First-principles data

[MACE-MPA-0 (machine-learned potential)] NiRuCo4 [P-6m2, #187] (remark: without LO-TO splitting): top optical phonon = 261 cm-1
[BEEF-vdW] Ru2MnMg [R-3m, #166], +3% biaxial strain in the (0001) plane, other dimensions held: density of states within about 0.4 eV of the Fermi level = 1.132 states/eV per atom, largest spin moment on one atom = 2.654 μB
[HSE06 hybrid DFT] HgAsP [R3m]: computed band gap = 0.50 eV
[optB88-vdW] infinite-layer SrCuO2 [P4/mmm]: density of states within about 0.2 eV of the Fermi level = 0.186 states/eV per atom, mean Fermi velocity = 6.559 10⁵ m/s
[SCAN+rVV10] CsCl-type RuTi, -0.5% uniaxial strain along [111]: volume = 14.3 Å³/atom; vs observed: unstrained RuTi (Pm-3m): volume 14.42 Å³/atom (diffraction)
[r2SCAN+D3(BJ)] HgB2C8N8 [P-3m1]: computed band gap = 5.00 eV
[PET-MAD-S 1.6 (machine-learned potential)] TaCs3O2S2 [Imm2, #44] (remark: doubtful: it relaxed to a cell whose proportions differ from the given one's by over 8%; without LO-TO splitting): top optical phonon = 842 cm-1
[HSE06 hybrid DFT] TiCu2K2Se4 [C222, #21]: onset of strong absorption (10 per μm) = 3.036 eV, reflectance at 589 nm = 18.81 %, refractive index at 589 nm = 2.531, extinction coefficient at 589 nm = 0.000, refractive index at 193 nm = 2.189, extinction coefficient at 193 nm = 1.207
[HSE06 hybrid DFT] AsVO4 [I41/a, #88]: onset of strong absorption (10 per μm) = 2.408 eV, reflectance at 589 nm = 30.51 %, refractive index at 589 nm = 3.467, extinction coefficient at 589 nm = 0.002, refractive index at 193 nm = 2.706, extinction coefficient at 193 nm = 1.753
[r2SCAN meta-GGA] Ti2W3Si2C7 [R3m, #160], at 1.5 GPa: change in volume = -0.678 %
[r2SCAN meta-GGA] NpSeO5, 2D form (remark: doubtful): mean in-plane Young's modulus of the sheet = 35.98 N/m
[PBEsol0] Bi3AsTe6 [R3m, #160]: computed band gap = 1.06 eV
[HSEsol] Zr5NbC5 [C2/m], -0.75% uniaxial strain along [001]: volume = 13.4 Å³/atom
[DFT (PBEsol)] MgSc2GeO6 [R3]: static permittivity = 15.3
[r2SCAN meta-GGA] Al3N2As [I-4m2, #119], -1.5% biaxial strain in the (001) plane: computed band gap = 0.00 eV
[HSEsol] cubic InN: volume = 15.1 Å³/atom; vs observed: InN (P63mc): volume 15.39 Å³/atom (diffraction)
[r2SCAN meta-GGA] NiCoSi4 [R-3m]: density = 5.033 g/cm³, mean distance to the nearest neighbour = 2.279 Å, lattice constant a = 3.766 Å, lattice constant c = 37.07 Å, mean distance from the Ni site to its 8 nearest neighbours = 2.325 Å
[r2SCAN meta-GGA] Lu2S3 [Pnma, #62], -1% uniaxial strain along [001]: computed smallest direct gap = 0.997 eV
[GAM] stannite ZnCu2GeSe4, +2% uniaxial strain along [110]: volume = 24.2 Å³/atom; vs observed: unstrained ZnCu2GeSe4 (I-42m): volume 21.73 Å³/atom (diffraction)
[DFT (PBEsol)] BaLaNiRuO6 [I-4] (remark: doubtful: a missing or small moment may come from starting with too little spin, or none): density of states within about 0.2 eV of the Fermi level = 0.924 states/eV per atom, spin polarisation near the Fermi level = 2.01 %, largest spin moment on one atom = 1.203 μB
[DFT (PBEsol)] Li2InNaRb4Te4 [I-42m, #121]: elastic constant C13 = 14.30 GPa, elastic constant C33 = 25.50 GPa, elastic constant C44 = 2.69 GPa, Poisson's ratio (Hill average) = 0.408, longitudinal speed of sound in a polycrystal = 2.407 km/s
[DFT-LDA] TaW3S2Se4Te2 [P3m1, #156], P3m1 order with 0% unlike pairs: density of states within about 0.4 eV of the Fermi level = 0.266 states/eV per atom
[HSE06+D3] CO2-III [Cmce]: volume = 15.2 Å³/atom; vs observed: CO2 (Pa-3): volume 14.82 Å³/atom (150 K, diffraction)
[HSE06 hybrid DFT] HgZn2CdTe4 [I-4, #82]: computed band gap = 1.33 eV